| compound | symmetry | system | method | remark | result | observed |
|---|---|---|---|---|---|---|
| ordered Sc0.25Al0.75N | Cm | interstitial Cd atom (Cd_i) | r²SCAN | - | lattice volume expansion due to a single cadmium interstitial 26.3 Å³; total magnetic moment of the cell with one extra Cd atom relative to the pristine cell 0.00 μ_B | - |
| ScGe | Pnma | (210) surface | r²SCAN | - | vacuum work function 4.21 eV | - |
| MgVO3 | Cmcm | - | HSE | - | E_f -2.78 eV/atom | - |
| Ba4Sb4Se11 | Pnnm | - | r2SCAN+rVV10 | - | ρ_calc 5.50 g/cm3; formation energy with respect to competing phases -4 meV/atom; crystal binding energy relative to isolated atoms 3.85 eV/atom | - |
| Sn4SeS3 | Pm | - | HSE | - | computed direct band gap 1.44 eV; computed E_g (with SOC) 1.00 eV | SnS0.75Se0.25 (alloy, orthorhombic, Pnma): smallest direct gap 1.2 eV (film, UV-Vis transmission) |
| La3Pt4Al7(112) surface | C2/m | - | r2SCAN+rVV10 | - | specific surface energy 1.32 J/m2 | - |
| FeCo3Ni3 | P63/m | - | r²SCAN | - | shear modulus G 102 GPa; tensile modulus 264 GPa | - |
| silicon monotelluride (SiTe) | R3m | - | r²SCAN | - | atomic volume 25.3 Å3/atom | - |
| Ca16Cr15AsO48 | P-1 | - | r2SCAN+U | - | bulk elastic modulus 192 GPa | - |
| Zr2SnO6 | C2/m | - | r2SCAN+U | - | shear modulus G 101 GPa; tensile modulus 262 GPa | - |
| BeGeN2(010) surface | Pna21 | - | band alignment in G0W0 (on r2SCAN's bands) | - | quasiparticle ionisation energy (IE) from G_0W_0 7.60 eV; EA (G0W0, most stable surface) 2.10 eV | - |
| CaCoC2 | Amm2 | - | the RPA on formation and cohesion (on r2SCAN's orbitals) | from ferromagnetic hcp Co | RPA formation energy -0.07 eV/atom | - |
| LaRh | Cmcm | - | r²SCAN | - | magnetization M 0.00 μB/atom | - |
| Mg4Ir7Ge6 | Im-3m | neutral Mg vacancy | r²SCAN | - | change in total supercell magnetisation on introducing a vacancy 0.00 μ_B | - |
| Sn2GeSi | I-42d | interstitial H | r²SCAN | may include the filling of a band | interstitial hydrogen binding energy -1.31 eV | - |
| Ni5InAl4 | P4/mmm | - | r²SCAN | - | ρ_calc 6.91 g/cm3; formation energy with respect to competing phases 28 meV/atom; crystal binding energy relative to isolated atoms 4.56 eV/atom; DOS(E_F) 0.42 per eV per atom | - |
| Zn2Sn2SbP3 | C2 | interstitial Cu | a hydrogen-like model (on r2SCAN+rVV10's band mass) | a hydrogen-like estimate | donor ionization energy 0.01 eV; trap depth of the deepest defect level, relative to the nearest band edge 0.01 eV | - |
| copper(I) tetrathiophosphate (Cu3PS4) | Pmn21 | - | r2SCAN+rVV10 | - | atomic volume 16.9 Å3/atom | volume 17.52 Å³/atom (diffraction) |
| Ta11Al4(101) surface | P42/mnm | - | r²SCAN | - | specific surface energy 2.51 J/m2 | - |
| Rh31Sn | Pm-3m | - | r²SCAN | - | atomic volume 13.9 Å3/atom | - |
| Pt5Cu3(0001) surface | R-3m | - | r²SCAN | - | specific surface energy 1.66 J/m2 | - |
| Mn3Co2 | R-3m | - | r²SCAN | - | maximum local moment m_max 3.42 μ_B; magnetization 0.00 T; magnitude of the spin polarisation of the Fermi-level density of states 0.00 %; ferromagnetic stabilization energy relative to the lowest competing magnetic order -63 meV per magnetic atom | - |
| Y5Ir2Te2 | Cmce | - | r²SCAN | - | atomic volume 26.2 Å3/atom | - |
| Au3SbSe2S2(20-1) surface | C2 | - | r2SCAN+rVV10 | - | electron affinity at the semilocal level 4.98 eV; semilocal ionization energy 5.76 eV | - |
| Sr32V7WN32 | P1 | - | HSE | - | computed band-gap energy 0.53 eV | - |
| ordered InSb0.75As0.25 | P-43m | - | HSE | - | computed band-gap energy 0.23 eV | - |
| NiAl2Se4 | P-3m1 | - | HSE | - | computed band-gap energy 2.25 eV | - |
| SnSbSe2Cl | Pnma | - | r2SCAN+rVV10 | - | E_f -0.57 eV/atom | - |
| AsSe2 | C2 | - | r2SCAN+D4 | - | bulk elastic modulus 17 GPa | - |
| Al32Sb16P15N | I-4 | - | r²SCAN | - | ε_∞ (r2SCAN) 9.19 | - |
| LaMo6Se8 | R-3 | - | r²SCAN | - | bulk elastic modulus 74 GPa | - |
| GeCN3H6I3 | P21/c | - | HSE | - | computed band-gap energy 3.24 eV | - |